formula  symmetry  expt.  functional  remark  theoretical Eg [eV]
CH3EuO7S  P41  -  HSE06  -  2.83
In7Se10  R32  -  HSE06  -  1.97
Ca2NiIr4P3  P-4m2  -  r2SCAN  -  0.00
Ba3 O9 Ti2 V1  No. 12  -  HSE06  -  2.34
Ba3 Ca1 S6 Sr2  No. 12  -  HSE06  -  3.14
ordered CoPtGe0.5Si0.5  No. 99  -  HSE06  -  0.00
BaAg6Si2  P4/mmm  -  HSE06  -  0.00
Bi1 Ge1 Te3  No. 12  -  HSE06  -  0.16
La2Ir4Sn3Ge  P-4m2  -  r2SCAN  -  0.00
Ba2 F8 Rh1  No. 12  -  HSE06  -  2.35
TlCo(SO4)2  C2/m  -  HSE06  -  2.31
monoclinic ilvaite CaFe3Si2O8(OH)  -  -  HSE06  -  1.67
C18H12Dy2O14  P-1  -  HSE06  4f levels left out  4.32
delta-GaSe  P63mc  GaSe (P63mc): band gap = 2.3 eV (film, 3 layers, 77 K, scanning tunnelling spectroscopy)  GW (G₀W₀@r²SCAN)  -  2.21
C21H44LiN3Si2  No. 1  -  HSE06  -  4.76
K1 Pd1 Rb1 S2  No. 44  -  HSE06  -  2.26
Ca1 La2 Se4  No. 122  -  HSE06  -  2.57
Ba4 O1 S3  No. 25  -  HSE06  -  3.09
Cu3 F12 Li4 Sr1  No. 204  -  HSE06  -  5.55
B4 Cu1 O10 Tm2  No. 14  -  r²SCAN+U  4f levels left out  2.17
C2H10Ce2F10N2  C2/c  -  HSE06  -  4.24
Lu3ScO6  R-3  -  HSE06  -  5.95
RbNaCeCl6  P-31c  -  r²SCAN+rVV10  -  1.97
Co1 Ni1 Pt1 Rh1  No. 119  -  HSE06  -  0.00